Simulation summary

Cd7HgS8 in P3m1 by DD-PBE0 => computed band gap 1.8 eV
Ga3Al3P2Sb4 in P3m1 by r2SCAN => formation energy from the elements -0.3 eV atom⁻¹
antiperovskite Mn₄N, external pressure of 6 GPa by PBEsol => volume 10 Å³ per atom [observed: Mn4N (Pm-3m) at ambient pressure: volume = 11.57 Å³/atom (diffraction)]
dehydroxylated pyrophyllite (Al2Si4O11) in P-1, +0.75% uniaxial strain along [010] by SG4 => computed minimum direct band gap 4.415 eV
ZrSiC2 in R3m by CHGNet 0.3.0 (machine-learned potential) => volume 13 Å³ per atom
ZrSnO4 in Pc by r2SCAN => average distance from the Sn site to its 7 nearest neighbors 2.220 Å
tetragonal K₂AuBr₄ in P4/mmm by HSE06 => bulk elastic modulus 11 GPa
hexagonal TiW₃CN₃ in P-6m2 by PBEsol => bulk elastic modulus 384 GPa
wurtzite GaN, ε_[1-100] = -2.4%, uniaxial by r2SCAN => lowest optical-branch frequency at the BZ center (negative for an imaginary mode) 139.0 cm^-1, lattice thermal conductivity at room temperature, averaged over x, y and z 248.0 W m⁻¹ K⁻¹, lattice contribution to the thermal conductivity normal to the c axis at room temperature 248.9 W m⁻¹ K⁻¹, κph ∥ c at room temperature 246.3 W m⁻¹ K⁻¹, directionally averaged lattice thermal conductivity at room temperature without isotope scattering 341.8 W m⁻¹ K⁻¹ [observed: GaN (P63mc): thermal conductivity = 2 W/(cm K) (single crystal, 1e+18 carriers per cm³, in the basal plane, 298 K, n-type, laser flash), thermal conductivity = 2 W/(cm K) (single crystal, 1e+18 carriers per cm³, along c, 298 K, n-type, laser flash); unstrained GaN (wurtzite, P63mc): thermal conductivity = 2.3 W/(cm K) (298 K)]
orthorhombic MgCdZn₄Se₂Te₄ in C222, +3.6% [100]/[010] shear strain by r2SCAN => lowest optical-branch frequency at the BZ center (negative for an imaginary mode) 43.08 cm^-1, mean clamped-ion dielectric constant 6.897, long-wavelength refractive index n∞ averaged over polarisation directions 2.626
Cs4Cu4Te3Se in Cm by PBEsol => formation energy from the elements -0.6 eV atom⁻¹
orthorhombic SrPdNi in Imma by SevenNet-0 (machine-learned potential) (remark: without LO-TO splitting) => top zone-centre optical mode 183 cm^-1
hexagonal IrSi₂ in P-62m by PBEsol => formation energy from the elements -0.3 eV atom⁻¹
La6As2Se3S in C2, on the lattice of La6P2Se3S by r2SCAN+D4+SOC => DOS near EF (about ±0.4 eV) 0.463 states/eV per atom
rhombohedral SrPtSi₂ in R-3m by PBEsol => lowest optical-branch frequency at the BZ center (negative for an imaginary mode) 95.16 cm^-1, ρph(300 K) in the ab plane 18.42 uOhm cm, c-axis electron-phonon resistivity at room temperature 36.29 uOhm cm, electron-phonon coupling parameter 0.414, mean free path of electrons at room temperature 8.831 nm
tetragonal BaMgO₂ in P4/mmm by r2SCAN+D4 (remark: doubtful: the cell and its end members may not have kept one structure) => MgO–BaO mixing energy (Fm-3m endmembers as reference) 701.2 meV/atom